Calculated properties

| Formula | Space group | Case | measured | Functional | Remark | CBM effective mass [m_e] |
|---|---|---|---|---|---|---|
| Pb2GaNbO6 | Amm2 | - | - | GGA-PBE | doubtful | 2.42 |
| HfSn3O8 | Cmmm | P = 1.5 GPa | - | r²SCAN | - | 0.23 |
| LaAlO3 | I4/mcm | +4.5% shear strain between [110] and [001] | - | r²SCAN | - | 0.65 |
| La2Ti2O7 | Cmc21 | +1.2% shear strain between [010] and [100] | - | GGA-PBEsol | - | 1.40 |
| Na4H3F | Pm-3m | [110] axis strained uniaxially by -0.5% | - | rev-vdW-DF2 | - | 0.42 |
| willemite-II Si3N4 | I-43d | +3% uniaxial strain along [001] | Si3N4 (amorphous): electron mass 0.5 m_e (film, approximate value) | GGA-PBE | doubtful | 0.80 |
| MgGeNP | P3m1 | +2% uniaxial strain along [11-20] | - | GGA-PBEsol | - | 0.29 |
| CdZrO3 | R3c | -0.5% (10-10) biaxial strain | - | GGA-PBEsol | - | 0.41 |
| LiBO2 | P21/c | -0.5% (001) biaxial strain | - | GLLB-SC | - | 0.67 |
| TiVO4 | P21/m | -1.5% (100) biaxial strain | - | GGA-PBE | doubtful: the gap is so narrow that the bands may be inverted | 1.34 |
| ordered MgHf0.5Zr0.5O3 | Fm-3m | - | - | SCAN | - | 0.29 |
| Al3As2Sb | P3m1 | +0.5% (0001) biaxial strain | - | WC | - | 0.19 |
| MoSeTe | P-6m2 | - | - | rev-vdW-DF2 | - | 0.71 |
| Ca4P2O | I4/mmm | +2.25% biaxial strain in the (110) plane | - | LDA | - | 0.27 |
| CsCdBr3 | P63/mmc | - | - | GGA-PBEsol | - | 0.30 |
| CaCl2 | - | isolated sheet, uniaxial strain εyy = +3%, y in-plane and ⊥ shortest lattice vector | - | GGA-PBEsol | doubtful | 0.97 |
| Cu2O | Pn-3m | +3% shear strain between [001] and [110] | unstrained Cu2O (cuprite, Pn-3m): electron mass 1 m_e (single crystal, 1.2 K, magneto-absorption up to 32 T with exciton level fit) | GGA-PBE | - | 0.94 |
| Ga5AlN6 | R3 | [0001] axis strained uniaxially by +0.8% | - | GGA-PBE | - | 0.18 |
| HfSiO4 | Fmmm | -1.2% (100) biaxial strain | - | LDA | - | 1.05 |
| AlBiFe2O6 | R3 | - | - | GGA-PBEsol | - | 1.66 |
| SiS2-type BeCl2 | - | [001] axis strained uniaxially by +3% | - | rev-vdW-DF2 | - | 0.43 |
| ordered WS0.5Se1.5 | Pmn21 | -1.5% (001) biaxial strain | - | r²SCAN | doubtful | 0.42 |
| LaYAl2O6 | P4/mmm | - | - | GGA-PBEsol | - | 0.49 |
| Ba2BiNbO6 | Amm2 | - | - | r²SCAN | doubtful | 3.86 |
| HfZrSnGeO8 | Pm | - | - | GLLB-SC | - | 0.44 |
| NaBiSn2O6 | P4mm | - | - | GGA-PBE | - | 0.26 |
| Li5BiO | F-43m | P = 8 GPa | - | PBE+D3(BJ)+SOC | doubtful: the gap is so narrow that the bands may be inverted | 0.05 |
| ordered Ba0.5Sr0.5TiO3 | Amm2 | - | - | GGA-PBEsol | - | 0.63 |
| ordered ZnS0.6Se0.2Te0.2 | Imm2 | -1.5% (001) biaxial strain, out-of-plane dimension fixed | - | WC | - | 0.14 |
| ordered AlP0.4As0.6 | Imm2 | - | - | rSCAN | doubtful | 0.32 |
| ScInN2 | P-6m2 | - | - | GGA-PBEsol | doubtful: the gap is so narrow that the bands may be inverted | 0.11 |
| Ga4Al2PAs5 | Cm | - | - | PW91 | - | 0.06 |